First-principles data

We ran PBEsol on BaYCuCoO5 in P4mm (ε_[100] = +2%, uniaxial) and found that its lattice constant c is 7.394 Å, its density is 6.563 g/cm³, its mean distance to the nearest neighbour is 2.040 Å, its shortest distance from Cu to its first shell of neighbours is 1.906 Å, its longest distance from Cu to its first shell of neighbours is 1.958 Å and its mean transverse strain is -0.649 %.
When the indium gallium aluminum phosphide InGaAl2P4 in R3m (biaxial ε∥ = +1.5%, (10-10) plane) is calculated with PBE+D3, the energy relative to the unstrained cell is 4.702 meV/atom and the mean in-plane stress, positive in tension is 2.226 GPa.
When the lanthanum hafnium tantalum oxide LaHf2TaO8 in I-4 is calculated with HSE06@PBE, the theoretical smallest direct gap is 5.880 eV.
We ran PBE on the zirconium molybdenum nitride ZrMoN2 in R-3m (with the lattice vectors of TiMoN2) and found that its mean distance to the nearest neighbour is 2.135 Å and its mean distance from the Zr site to its 6 nearest neighbours is 2.163 Å.
When NaSrLaTeO6 in F-43m is calculated with SevenNet-0 (machine-learned potential), the lowest optical phonon at the zone centre (negative if imaginary) is -225.3 cm⁻¹.
We ran Stillinger-Weber (force field) on Hg5Se2Te3 in R3m (+3% (001) biaxial strain, out-of-plane dimension fixed) and found that its lowest optical phonon at the zone centre (negative if imaginary) is 22.44 cm⁻¹.
We ran PBE0@PBE on Zn2As2O7 in C2/m (with the lattice vectors of Cd2As2O7) and found that its theoretical smallest direct gap is 3.763 eV.
When hcp Tm (uniaxially strained by -3% along [11-20], zero transverse strain) is calculated with PBEsol (remark: doubtful), the energy relative to the unstrained cell is 4.588 meV/atom.
When W2CoAl5 in P4/mmm is calculated with LDA, the density of states within about 0.2 eV of the Fermi level is 0.456 states/eV per atom, the spin polarisation near the Fermi level is -50.40 % and the largest spin moment on one atom is 1.162 μB.
When Hf2ZrS5Te in P3m1 (biaxial ε∥ = +0.8%, (0001) plane) is calculated with PBE+D3(BJ), the lattice constant a is 3.669 Å, the lattice constant c is 17.68 Å, the density is 5.929 g/cm³, the mean distance to the nearest neighbour is 2.584 Å, the shortest distance from S to its first shell of neighbours is 2.510 Å and the longest distance from S to its first shell of neighbours is 2.573 Å.
We ran r2SCAN on rutile GeO2 in P4_2/mnm (+1.5% (001) biaxial strain, out-of-plane dimension fixed) and found that its energy relative to the unstrained cell is 6.204 meV/atom and its mean in-plane stress, positive in tension is 7.365 GPa.
When BaHfO2S in P4/mmm (external pressure of 3 GPa) is calculated with LDA, the shear modulus (Hill average) is 84.34 GPa, the Young's modulus (Hill average) is 212.6 GPa, the elastic constant C11 is 323.6 GPa, the elastic constant C12 is 136.8 GPa and the elastic constant C13 is 40.86 GPa.
When FeSbAs in Pmn2_1 (biaxial ε∥ = +1%, (001) plane) is calculated with PET-OMAD-S (machine-learned potential), the lowest optical phonon at the zone centre (negative if imaginary) is 91.58 cm⁻¹.
When a two-dimensional crystal of GeI2 is calculated with HSE06, the ionization potential is 6.20 eV.
When Cd3Pr intermetallic in R-3m (biaxial ε∥ = -1%, (0001) plane) is calculated with PBE, the largest spin moment on one atom is 2.161 μB.
We ran PBEsol on CoCuSi2 in Pmn21 (-0.75% biaxial strain in the (100) plane) and found that its theoretical band gap is 0.00 eV.
When Ga12PbSn intermetallic in P4/mmm (external pressure of 6 GPa) is calculated with PBE, the theoretical band gap is 0.00 eV.
When the gallium aluminum sulfide GaAlS3 in Cm is calculated with AM05, the volume is 19.0 Å³ per atom.
When In3NPAs in Cm (ε_[001] = +0.8%, uniaxial) is calculated with PBE, the longest distance from P to its first shell of neighbours is 2.589 Å and the mean transverse strain is -0.288 %.
When HfZrSi2O8 in Pmm2 is calculated with PBEsol, the volume is 11.0 Å³ per atom.
We ran PBE on Hf2Ti2C3N in R3m (at 3 GPa) and found that its change in volume is -1.192 %.
When SrC2N2S2 in C2/c is calculated with SevenNet-l3i5 (machine-learned potential), the volume is 20.1 Å³ per atom. In experiments on it, the volume is 19.12 Å³/atom (diffraction).
When B2 NiAl in Pm-3m (biaxial ε∥ = -0.75%, (111) plane) is calculated with PET-MAD-S 1.6 (machine-learned potential), the energy relative to the unstrained cell is 1.541 meV/atom and the mean in-plane stress, positive in tension is -2.808 GPa.
When WMo3 intermetallic in Pmma (uniaxially strained by +3.6% along [001], zero transverse strain) is calculated with PBEsol, the density of states within about 0.2 eV of the Fermi level is 0.599 states/eV per atom, the energy relative to the unstrained cell is 26.02 meV/atom and the uniaxial stress, positive in tension is 15.18 GPa.
When Ni3O4 spinel is calculated with r2SCAN, the volume is 9.3 Å³ per atom.
We ran PBEsol on HgZnSTe in P3m1 (external pressure of 4.5 GPa) (remark: without LO-TO splitting) and found that its top optical phonon is 288 cm⁻¹.
When zinc blende AlSb is calculated with WC, the volume is 29.1 Å³ per atom. In the lab, it shows a volume of 28.86 Å³/atom (diffraction).
When TaNbAsP in Pmm2 is calculated with PBEsol, the volume is 16.3 Å³ per atom.
We ran PBE on Y2Hf3C4P in R3m (with the lattice vectors of Sc2Hf3C4P) and found that its density of states within about 0.2 eV of the Fermi level is 0.277 states/eV per atom.
We ran revPBE on 3R-CuInO2 and found that its volume is 14.8 Å³ per atom. In the lab, it shows a volume of 13.60 Å³/atom (diffraction).
When KRbAl2Ge2O8 in P3 (biaxial ε∥ = +2%, (0001) plane) is calculated with PBE, the lattice constant a is 5.482 Å, the lattice constant c is 9.142 Å, the density is 3.154 g/cm³, the mean distance to the nearest neighbour is 1.960 Å, the shortest distance from Al to its first shell of neighbours is 1.755 Å and the longest distance from Al to its first shell of neighbours is 1.784 Å.
We ran optB88-vdW on the titanium tantalum carbide TiTaC in P3m1 (remark: doubtful: it includes the strain energy of another functional's geometry) and found that its energy of formation is -0.68 eV per atom.